1. Al1 Bi1 O3 (space group Amm2): HSE06+BSE BSE refractive index at 589 nm 2.505
2. B1 O3 Y1 (space group Pnma): HSE06+BSE BSE refractive index at 589 nm 2.028
3. GaAl3N4 (space group C2/m), -2% biaxial strain in the (001) plane: HSE06+BSE BSE refractive index at 589 nm 2.398
4. Mg3 O4 Zn1 (space group C2/m), +1.5% biaxial strain in the (100) plane: HSE06+BSE BSE refractive index at 589 nm 1.924
5. beta-Mg₂P₂O₇ (space group C2/m): HSE06+BSE BSE refractive index at 589 nm 1.714 [expt.: Mg2P2O7 (P21/c): refractive index = 1.602]
6. As1 Mg2 N3 (space group Cmc2₁): HSE06+BSE BSE refractive index at 589 nm 2.193
7. Ag2 Cd1 Cl6 Ge1 (space group R3): HSE06+BSE BSE refractive index at 589 nm 2.291
8. Mg3 O5 Zn2 (space group Immm), at 4 GPa: HSE06+BSE BSE refractive index at 589 nm 1.946
9. Ba2 Ge1 O6 Zr1 (space group P4/mmm), on the lattice of Ba2ZrSnO6: G0W0+BSE BSE refractive index at 589 nm 2.316
10. Al1 Li1 S2 (space group I-42d): HSE06+BSE BSE refractive index at 589 nm 2.229
11. Ge1 N8 Si3 Zn4 (space group P1): HSE06+BSE BSE refractive index at 589 nm 2.337
12. Mg4 Se1 Te3 (space group I-42m): G0W0+BSE BSE refractive index at 589 nm 2.474
13. BaSrScSbO6 (space group Cm): HSE06+BSE BSE refractive index at 589 nm 2.108
14. Be4 C1 N8 Si3 (space group C2), -3.6% uniaxial strain along [001], other dimensions held: HSE06+BSE BSE refractive index at 589 nm 2.170
15. Cd1 Mg2 O6 Te1 (space group R3): HSE06+BSE BSE refractive index at 589 nm 1.988
16. GaAlN2 (space group P3m1), +1.2% biaxial strain in the (10-10) plane: HSE06+BSE BSE refractive index at 589 nm 2.331
17. Hf3ZrO8 (space group P-4m2), -1.5% biaxial strain in the (100) plane: HSE06+BSE BSE refractive index at 589 nm 2.288
18. La2 O3 (space group R-3): HSE06+BSE BSE refractive index at 589 nm 2.104 [expt.: La2 O3 (P-3m1): refractive index = 2.03 (at 589 nm)]
19. Br1 Cs1 I1 K1 (space group R3m), +1% uniaxial strain along [0001]: HSE06+BSE BSE refractive index at 589 nm 1.884
20. Be3ZnS2Se2 (space group R3m), -4.5% biaxial strain in the (0001) plane: HSE06+BSE BSE refractive index at 589 nm 2.497
21. Al1 Ga1 Mg1 S1 Se1 Te2 (space group P1), +0.5% biaxial strain in the (010) plane: G0W0+BSE BSE refractive index at 589 nm 2.713
22. cotunnite-type ZrO₂: HSE06+BSE BSE refractive index at 589 nm 2.474 [expt.: ZrO2 (phase not stated): refractive index = 2.19 (average index)]
23. Ba2H3Br (space group P-3m1): G0W0+BSE BSE refractive index at 589 nm 2.172
24. B5 N4 P1 (space group I-4), +2.4% uniaxial strain along [001]: HSE06+BSE BSE refractive index at 589 nm 2.408
25. N1 Nb1 O2 Pb1 (space group I4cm): HSE06+BSE BSE refractive index at 589 nm 2.853
26. Ca1 Mg2 N2 (space group P-3m1), -2.25% uniaxial strain along [0001]: HSE06+BSE BSE refractive index at 589 nm 2.521
27. fluorite-type SrCl₂ (space group Fm-3m): HSE06+BSE BSE refractive index at 589 nm 1.889 [expt.: refractive index = 1.6]
28. N2 Si1 Zn1 (space group R-3m), +0.5% uniaxial strain along [11-20]: HSE06+BSE BSE refractive index at 589 nm 2.527 [expt.: N2 Si1 Zn1 (Pna21): refractive index = 2.205 (film, at 676.4 nm, along c, TE max guided mode, assumed to be n_z)]
29. phenacite-type Ge₃N₄: HSE06+BSE BSE refractive index at 589 nm 2.219 [expt.: Ge3N4 (Fd-3m): refractive index = 2.4 (Brillouin scattering combined with laser ultrasonics)]
30. MgS (space group P4/nmm): HSE06+BSE BSE refractive index at 589 nm 2.356 [expt.: MgS (Fm-3m): refractive index = 2.271 (at 589 nm, 298 K)]
31. CsRb2At3 (space group P-3m1), +1% biaxial strain in the (0001) plane: HSE06+BSE BSE refractive index at 589 nm 2.053
32. Ca1 Hf1 O3 (space group C2/m): HSE06+BSE BSE refractive index at 589 nm 2.027